Computed values

| Formula | Theory | Computed energy gap [eV] | lab value |
|---|---|---|---|
| lonsdaleite-type elemental tin | revTPSS | 0.0 | Sn (Fd-3m): band gap = 0 eV (at an unstated temperature) |
| indium monoantimonide-I | vdW-DF-C09 | 0.0 | band gap = 0.18 eV (sphalerite, at Γ) |